Sr<sub>2</sub>GeO<sub>4</sub> (Fddd, No. 70), [100] axis strained uniaxially by +1.6%; DFT-PBEsol (remark: doubtful); orientationally averaged effective hole mass (harmonic average): 1.857 m_0
MgZn<sub>2</sub>O<sub>3</sub> (P-3m1, No. 164), +0.8% isotropic strain within the (0001) plane; DFT-HSE06; calculated bandgap: 3.3 eV; vs experiment: MgZn2O3 (alloy, P63mc): band gap 3.99 eV (film, optical transmission)